Simulation summary

Crystal & Space group & System & Functional & V/N [A^3/atom] & expt. \\
\hline
rhombohedral Ba₂LaRuO₆ & R3̄, rhombohedral & under uniaxial strain of +3% in the [0001] direction & MACE-MPA-0+D3(BJ) (machine-learned potential) & 16.0 & unstrained Ba2LaRuO6 (P-1): volume = 15.59 Å³/atom (diffraction) \\
NaBe$_2$Zn$_2$P$_3$ & R3m, No. 160 & ordering with R3m symmetry, 67% of pairs unlike & r2SCAN & 16.6 & - \\